Simulation summary

## GdTaO4 in P2/c, +2% biaxial strain in the (001) plane, other dimensions held
HSE06 results
remark: without LO-TO splitting
top zone-centre optical mode: 797 cm^-1

## Sr2PtNi3 in R-3m
r2SCAN results
remark: without LO-TO splitting
top zone-centre optical mode: 190 cm^-1

## Cd7S4Te3 in R3m, #160
Stillinger-Weber (force field) results
lowest zone-centre optic mode frequency (negative when imaginary): 28.26 cm^-1

## BaMgAg2Si in I-4m2, #119
r2SCAN results
volume: 23.8 Å^3/atom

## Ba4TlIn3Sb4 in Cm, #8
AK13 results
hole effective mass (harmonic mean over directions): 0.572 mₑ

## HfTaB4 in P6/mmm
r2SCAN results
density of states within about 0.2 eV of the Fermi energy: 0.204 states/eV per atom
ħω_p (directional average): 7.456 eV
ωp (basal plane): 7.621 eV
intraband plasma energy for polarisation parallel to the c axis: 7.114 eV
direction-averaged resistivity scaling figure of merit (ρ0λ): 8.948 10⁻¹⁶ Ω m²
resistivity–mean free path product in the basal plane: 8.590 10⁻¹⁶ Ω m²

## Heusler FeCo2Ge in Fm-3m
LDA results
volume: 10.9 Å^3/atom

## Rh10NiPt in I4/mmm, #139
r2SCAN results
magnetization M: 0.21 μB per atom

## beta-SiC
CAM-B3LYP results
volume: 10.3 Å^3/atom
experiment: volume = 10.35 Å³/atom (diffraction)

## ordered Sn0.5Si0.375Ge0.125 in Cm, #8
r2SCAN results
ΔEf: 0.11 eV/atom

## WSiC2 in P6_3mc, #186
SCAN results
ΔEf: 0.31 eV/atom

## K3ZnF6 in P-1, -1.5% biaxial strain in the (001) plane
PET-MAD-S 1.6 (machine-learned potential) results
lowest zone-centre optic mode frequency (negative when imaginary): 66.67 cm^-1

## Ti3W3Si4 in Amm2, #38
PBEsol results
remark: without LO-TO splitting
top zone-centre optical mode: 485 cm^-1

## Rb2Be2Br5Cl in Cm
PBEsol results
hole effective mass (harmonic mean over directions): 1.560 mₑ
highest zone-center phonon frequency of the computed cell: 549.1 cm^-1
alloy formation enthalpy from the Cmc21 parent compounds RbBeCl3 and RbBeBr3: 0.118 meV/atom

## SrIn2SnO6 in R-3, #148
MACE-MPA-0+D3(BJ) (machine-learned potential) results
bulk modulus B0: 90 GPa

## BaSrTe2 in R-3m, +3% uniaxial strain along [11-20], other dimensions held
HSE06 results
calculated band-gap energy: 2.36 eV